InPd in P6₃/mmc | optB88-vdW | density of states within about 0.2 eV of the Fermi level: 0.352 states/eV per atom | mean Fermi velocity: 9.166 10⁵ m/s
CaOSnY₂ in P4/mmm | rSCAN | density of states within about 0.2 eV of the Fermi level: 0.724 states/eV per atom
B2 FeSi, at 9 GPa | PBEsol | density of states within about 0.2 eV of the Fermi level: 0.364 states/eV per atom | mean Fermi velocity: 1.988 10⁵ m/s | shear modulus (Hill average): 145.2 GPa | Young's modulus (Hill average): 375.4 GPa | elastic constant C11: 523.4 GPa | elastic constant C12: 190.2 GPa [experimental value: FeSi (P213) at ambient pressure: shear modulus = 116.5 GPa (ultrasonic interferometry with synchrotron X-rays), Young's modulus = 310 GPa]
GeSiC in P3m1, at 9 GPa | HSE12s | density of states within about 0.2 eV of the Fermi level: 0.164 states/eV per atom
HfInTiZn in P4mm, +1.2% biaxial strain in the (001) plane | r2SCAN | density of states within about 0.2 eV of the Fermi level: 0.945 states/eV per atom | mean Fermi velocity: 2.572 10⁵ m/s | energy relative to the unstrained cell: 1.904 meV/atom | mean in-plane stress, positive in tension: 1.173 GPa
IrRu₃ in P6₃/mmc | HSE06 | density of states within about 0.2 eV of the Fermi level: 0.677 states/eV per atom
PSc₂Se in R3m | HSE06 | density of states within about 0.2 eV of the Fermi level: 0.415 states/eV per atom | mean Fermi velocity: 4.378 10⁵ m/s
Ni₂Si₂Zr in I4/mmm | PBEsol | density of states within about 0.2 eV of the Fermi level: 0.591 states/eV per atom | Drude plasma energy (mean over directions): 5.263 eV | Drude plasma energy (in the basal plane): 4.599 eV | Drude plasma energy (along c): 6.388 eV | resistivity times mean free path, ρλ (mean over directions): 9.490 10⁻¹⁶ Ω m² | resistivity times mean free path, ρλ (in the basal plane): 11.44 10⁻¹⁶ Ω m²
InLiNiRh in F4̄3m | r2SCAN | density of states within about 0.2 eV of the Fermi level: 0.387 states/eV per atom | mean Fermi velocity: 5.498 10⁵ m/s
AlPd₂Y in P6₃/mmc | PBEsol | density of states within about 0.2 eV of the Fermi level: 0.560 states/eV per atom
AgCuGeTe₄Zn in I4̄ | r²SCAN-L | density of states within about 0.2 eV of the Fermi level: 0.086 states/eV per atom
As₂CaMn₂ in P3̄m1, +1% biaxial strain in the (0001) plane | LDA (remark: not the ground state) | density of states within about 0.2 eV of the Fermi level: 1.390 states/eV per atom | spin polarisation near the Fermi level: -35.96 % | largest spin moment on one atom: 3.718 μB
AgInZr in P6₃/mmc | LDA | density of states within about 0.2 eV of the Fermi level: 0.693 states/eV per atom
Mo₃Ti in P4/mmm | PBEsol | density of states within about 0.2 eV of the Fermi level: 0.759 states/eV per atom | mean Fermi velocity: 5.740 10⁵ m/s | Drude plasma energy (mean over directions): 7.617 eV | Drude plasma energy (in the basal plane): 7.560 eV | Drude plasma energy (along c): 7.729 eV | resistivity times mean free path, ρλ (mean over directions): 6.240 10⁻¹⁶ Ω m²
Co₃CuMo₂ in P6̄m2 | HSE12 | density of states within about 0.2 eV of the Fermi level: 0.492 states/eV per atom | spin polarisation near the Fermi level: -19.69 % | largest spin moment on one atom: 2.338 μB
Mo₂O₆TiV in R3, +1.2% biaxial strain in the (0001) plane | PBEsol (remark: doubtful: it relaxed to a cell whose proportions differ from the given one's by over 8%) | density of states within about 0.2 eV of the Fermi level: 0.495 states/eV per atom | spin polarisation near the Fermi level: -44.38 % | largest spin moment on one atom: 1.010 μB | energy relative to the unstrained cell: 1.972 meV/atom | mean in-plane stress, positive in tension: 2.674 GPa
NaRhF6 in R-3, -2.4% biaxial strain in the (0001) plane, other dimensions held | PBEsol | density of states within about 0.2 eV of the Fermi level: 0.894 states/eV per atom | spin polarisation near the Fermi level: -100 % | largest spin moment on one atom: 1.031 μB | energy relative to the unstrained cell: 0.428 meV/atom | mean in-plane stress, positive in tension: -0.300 GPa
Nb₂Se₄Te₂Zr in P3m1 | LDA | density of states within about 0.2 eV of the Fermi level: 0.620 states/eV per atom
CuIn₃Ni in P3m1, on the lattice of PdNiIn3 | r2SCAN | density of states within about 0.2 eV of the Fermi level: 0.249 states/eV per atom | Drude plasma energy (mean over directions): 5.590 eV | Drude plasma energy (in the basal plane): 5.986 eV | Drude plasma energy (along c): 4.700 eV | resistivity times mean free path, ρλ (mean over directions): 16.44 10⁻¹⁶ Ω m² | resistivity times mean free path, ρλ (in the basal plane): 14.65 10⁻¹⁶ Ω m²
GeIn₂Ni₃ in P6/mmm, -1.6% biaxial strain in the (11-20) plane | optB86b-vdW | density of states within about 0.2 eV of the Fermi level: 0.553 states/eV per atom
Al₅W in R32, +3.6% uniaxial strain along [1-100], other dimensions held | HSE06 | density of states within about 0.2 eV of the Fermi level: 0.242 states/eV per atom | energy relative to the unstrained cell: 12.14 meV/atom | uniaxial stress, positive in tension: 6.538 GPa
AsBIn₃Sb₃ in R3m | HSE06 | density of states within about 0.2 eV of the Fermi level: 0.044 states/eV per atom
AgAl₄Mg in C2/m, +0.8% biaxial strain in the (001) plane | r2SCAN | density of states within about 0.2 eV of the Fermi level: 0.349 states/eV per atom | energy relative to the unstrained cell: 0.784 meV/atom | mean in-plane stress, positive in tension: 0.817 GPa
HfNb₅ in C2/m, -1.5% uniaxial strain along [100] | SOGGA11 | density of states within about 0.2 eV of the Fermi level: 1.457 states/eV per atom
InLa₂Si₂ in Immm | vdW-DF-cx | density of states within about 0.2 eV of the Fermi level: 0.665 states/eV per atom
S₂Se₂TiW in Cm | GFN1-xTB (tight binding) (remark: doubtful: it relaxed to a cell whose proportions differ from the given one's by over 8%) | density of states within about 0.2 eV of the Fermi level: 0.579 states/eV per atom | shear modulus (Hill average): 24.57 GPa | Young's modulus (Hill average): 63.25 GPa | Poisson's ratio (Hill average): 0.287
CoPtSi in F4̄3m, on the lattice of PtPdSi | TM | density of states within about 0.2 eV of the Fermi level: 0.585 states/eV per atom | mean Fermi velocity: 5.167 10⁵ m/s | largest spin moment on one atom: 0.028 μB
K₂NbO₆Ru in Fm3̄m | WC | density of states within about 0.2 eV of the Fermi level: 0.527 states/eV per atom
AsMgRu in P6̄2m | PBEsol | density of states within about 0.2 eV of the Fermi level: 0.408 states/eV per atom | shear modulus (Hill average): 58.88 GPa | Young's modulus (Hill average): 155.6 GPa | elastic constant C11: 248.6 GPa | elastic constant C12: 101.0 GPa | elastic constant C13: 114.6 GPa
C₄Si₂VW in P3m1, on the lattice of HfWSi2C4 | PBEsol | density of states within about 0.2 eV of the Fermi level: 0.401 states/eV per atom
CScTeY in P3̄m1, on the lattice of YScCSe | LDA | density of states within about 0.2 eV of the Fermi level: 0.202 states/eV per atom
CoF₆Sr in R3̄m, +2.25% uniaxial strain along [1-100] | PBEsol | density of states within about 0.2 eV of the Fermi level: 0.780 states/eV per atom | spin polarisation near the Fermi level: -99.97 % | largest spin moment on one atom: 0.736 μB